DFT results

Measurements on PrB2C2 (P4/mbm) find a volume of 11.07 Å³/atom (diffraction).
Task: estimate the r2SCAN+rVV10 result for PrB2C2 [P4/mbm].
Answer: volume 11.2 Å³ per atom